hexagonal indium copper gallium oxide (InCuGa2O4) (P-6m2) by r2SCAN (remark: without LO-TO splitting) => top zone-centre optical mode 730 cm-1
alumotantite (aluminium tantalate) by PBEsol (remark: without LO-TO splitting) => top zone-centre optical mode 852 cm-1
hexagonal intermetallic Co6AgNi (P-6m2) by EAM (force field) (remark: without LO-TO splitting) => top zone-centre optical mode 294 cm-1
hexagonal dihafnium sulfide (P63/mmc), at 12 gigapascals by PBE (remark: without LO-TO splitting) => top zone-centre optical mode 356 cm-1
orthorhombic intermetallic Au2CuSn3 (Cmc21) by PET-OMAD-S (machine-learned potential) (remark: without LO-TO splitting) => top zone-centre optical mode 196 cm-1
rock-salt lutetium monosulfide (Fm-3m) by PBEsol (remark: without LO-TO splitting) => top zone-centre optical mode 293 cm-1
trigonal cadmium zinc oxide (CdZnO2) (P3m1), ε_biax = +2% in the (0001) plane by PET-OMat-S (machine-learned potential) (remark: without LO-TO splitting) => top zone-centre optical mode 492 cm-1
trigonal copper mercury oxide (CuHgO2) (P3m1) by SevenNet-l3i5 (machine-learned potential) (remark: doubtful: it relaxed to a cell whose proportions differ from the given one's by over 8%; without LO-TO splitting) => top zone-centre optical mode 483 cm-1
trigonal calcium cadmium arsenide (CaCd2As2) (P-3m1), ε_biax = -1% in the (0001) plane by PBEsol+D3 (remark: without LO-TO splitting) => top zone-centre optical mode 202 cm-1
Rb2PbSnCl6 (P4/mmm) by PET-OMat-S+D3(BJ) (machine-learned potential) (remark: without LO-TO splitting) => top zone-centre optical mode 247 cm-1
monoclinic cobalt platinum silicide (CoPt3Si4) (Pm) by SevenNet-l3i5 (machine-learned potential) (remark: without LO-TO splitting) => top zone-centre optical mode 402 cm-1
orthorhombic intermetallic AuSn2In2 (C222) by SevenNet-l3i5 (machine-learned potential) (remark: without LO-TO splitting) => top zone-centre optical mode 122 cm-1
rock-salt CaSe (Fm-3m), +2.4% uniaxial strain along [111] by LDA (remark: without LO-TO splitting) => top zone-centre optical mode 189 cm-1; vs expt.: unstrained CaSe (Fm-3m): highest zone-centre phonon = 168 cm⁻¹ (single crystal, infrared reflection)
tetragonal HfSiGe2 (P-4m2) by r2SCAN (remark: without LO-TO splitting) => top zone-centre optical mode 334 cm-1
cubic GeZrO3 (Pm-3m) by PBE (remark: without LO-TO splitting) => top zone-centre optical mode 586 cm-1
TaNbP2 (Imm2) by PBEsol (remark: without LO-TO splitting) => top zone-centre optical mode 404 cm-1
tetragonal cesium silver fluoride (CsAgF2) (P4/mmm) by PBE+D3 (remark: without LO-TO splitting) => top zone-centre optical mode 268 cm-1
SnGeS4 (I-4) by PET-OMAD-S (machine-learned potential) (remark: without LO-TO splitting) => top zone-centre optical mode 382 cm-1
triclinic PbGe2Te2Se (P1) by PET-OMat-S (machine-learned potential) (remark: without LO-TO splitting) => top zone-centre optical mode 178 cm-1
trigonal lanthanum lutetium oxide (P3m1) by PBE (remark: without LO-TO splitting) => top zone-centre optical mode 512 cm-1
tetragonal intermetallic NbNiAl2 (I-4m2) by MACE-MPA-0 (machine-learned potential) (remark: without LO-TO splitting) => top zone-centre optical mode 354 cm-1
trigonal intermetallic AgCuAl (P3m1) by EAM (force field) (remark: without LO-TO splitting) => top zone-centre optical mode 260 cm-1
PtAsF, two-dimensional structure, +0.75% in-plane uniaxial strain perpendicular to the shortest lattice vector by LDA (remark: without LO-TO splitting) => top zone-centre optical mode 348 cm-1
purple plague (AuAl2) (Fm-3m), +0.75% uniaxial strain along [001] by PBEsol (remark: without LO-TO splitting) => top zone-centre optical mode 268 cm-1